Computed values

zinc hexafluorozirconate in R-3m, rhombohedral, using the CdZrF6 cell parameters / r2SCAN meta-GGA (remark: doubtful: it relaxed to a cell whose proportions differ from the given one's by over 8%) / calculated band gap 6.65 eV
TiSnTe4 in P2/m, monoclinic / r2SCAN+rVV10 / calculated band gap 0.00 eV
C18H12 in C2/c, monoclinic, pressure: 0.5 GPa / HISS / calculated band gap 3.35 eV; vs experimental value: C18H12 (C2/c) at ambient pressure: optical gap = 3.3 eV (20 K, transmission EELS)
HCl in Pnma, at 3 GPa / HSE06+D3 / calculated band gap 7.40 eV
TiV4C5 in R-3m, rhombohedral, pressure: 1.5 GPa / r2SCAN meta-GGA / calculated band gap 0.00 eV
VW2Te4Se2 in P3m1, trigonal / rVV10 / calculated band gap 0.00 eV
ordered Ca0.5Ba0.5TiO3 in P4mm, tetragonal, using the CaPbTi2O6 cell parameters / optB88-vdW / calculated band gap 1.74 eV
VAl3C2P2 in P-3m1, trigonal / GGA-PBEsol / calculated band gap 0.00 eV
2H delafossite CuYO2 / LDA (VWN) / calculated band gap 2.64 eV; vs experimental value: CuYO2 (phase not stated): optical gap = 3.5 eV
mercurous iodide in I4/mmm, tetragonal, pressure: 1 GPa / evGW@r2SCAN / calculated band gap 2.75 eV; vs experimental value: HgI (I4/mmm): band gap = 2.37 eV (at 300 K, by optical absorption, on a single crystal)
Ca6La in R-3, rhombohedral / GGA-PBEsol / calculated band gap 0.00 eV
Ba2OPo in P4/nmm, tetragonal / HSE06 hybrid DFT / calculated band gap 2.46 eV